Computed values

According to PET-OMAD-S (machine-learned potential), the SnGeSeTe(11-20) surface [R3m] (thickness t = 8.4 Å) has a specific surface energy of 0.29 J m⁻². At the TPSS level, SnGeSi2O8 [C2] (remark: doubtful: it includes the strain energy of another functional's geometry) shows an energy of mixing ΔE_mix (reference states: GeSiO4 and SnSiO4, both in space group C2221) of 1.225 meV per atom. According to DFT-PBE, the (100) surface of TiSi [Cmmm] (5.5 Å film) has a specific surface energy of 1.63 J m⁻². According to DFT-r2SCAN, a neutral As_B center (site 9 of 9) in B12P6As3BiSb2 [Pm] (24 atoms/cell) (remark: doubtful: the cell, or its vacuum, may be too small for this result) has an average outward displacement of the defect's nearest neighbors of 0.334 Å and a maximum displacement of a host atom from its unrelaxed position of 0.479 Å. According to DFT-PBE, TiO2 (titania) [P6222] has a mean atomic volume of 20.2 Å3/atom. In the lab, TiO2 (P42/mnm) shows a volume of 10.39 Å³/atom (diffraction). At the DFT (LDA) level, the YRh2Si2(100) surface [I4/mmm] (thickness t = 8.0 Å) (remark: doubtful) shows a N(E) within ~0.2 eV of EF of 0.596 states/eV per atom. At the DFT-r2SCAN level, the HfSnO4(100) surface [Cmmm] (thickness t = 13.4 Å) shows a specific surface energy of 1.18 J m⁻². At the PBEsol+D3(BJ) level, a Sn_Ga center in In3GaSe3S [P3m1] (-1.6% biaxial strain in the (0001) plane (indexed on the ordered cell), 1 in 4) (remark: doubtful: it includes the strain energy of another functional's geometry) shows a ΔE_sub of 1.23 eV. According to PBE+D3, the β-gallia(100) surface [C2/m] (thickness t = 11.9 Å) has an EA of 4.79 eV. In the lab, it shows an electron affinity of 4 eV (single crystal, (100) face, photoemission spectroscopy). According to DFT-r2SCAN, an As_Ge center (site 2 of 2) in ordered Ge0.2Si0.8 [Cm] (site fraction 1/6) has a length of lattice vector a of 6.697 Å, a b-axis length of 3.873 Å, a lattice parameter c of 15.95 Å, an average bond length at the dopant site (4 nearest neighbors) of 2.421 Å and a volumetric strain based on volume per atom of -0.327 %. According to MACE-MPA-0+D3(BJ) (machine-learned potential), Al5InN6 [P31m] has a maximum zone-centre phonon frequency ω_max of the modelled cell of 780.7 cm^-1 and an energy of mixing ΔE_mix (reference states: AlN and InN, both in space group P63mc) of 14.56 meV per atom. According to DFT-PBE, a P_N center in KCNS [Pbcm] (site fraction 1/8) has a calculated width of the largest electronic gap close to EF of 2.779 eV and a calculated HOMO-LUMO gap of 2.779 eV. According to DFT-PBEsol, the Pt2Ni2GeSi(11-20) surface [P3m1] (thickness t = 5.9 Å) has an average nearest-neighbor distance ⟨dNN⟩ of 2.345 Å, a distance between the top and bottom atomic planes of the slab of 4.101 Å and a closest atom–atom distance of 2.268 Å. According to DFT-HSE06, the (110) surface of zinc-blende ScN [F-43m] (5.1 Å film) has a calculated bandgap energy of 1.98 eV. In experiments on bulk ScN (Fm-3m), the band gap is 0.9 eV. At the SevenNet-0 (machine-learned potential) level, MnFePdNi [P4mm] shows a C44 of 51.89 GPa, a Voigt-Reuss-Hill Poisson ratio ν_VRH of 0.279, a polycrystalline longitudinal sound velocity of 4.212 km/s, an aggregate shear-wave velocity VS of 2.334 km/s and a ΘD (elastic) of 328.8 K. According to DFT-PBE, scheelite-type zirconium germanate has a theoretical density of 5.863 g/cc, an average nearest-neighbor distance ⟨dNN⟩ of 1.855 Å, a length of lattice vector a of 4.913 Å, a lattice parameter c of 10.70 Å and an average distance from Zr to its 8 nearest neighbors of 2.224 Å. As measured, ZrGeO4 (I41/a) has a = 4.87, c = 10.57 Å (scheelite type).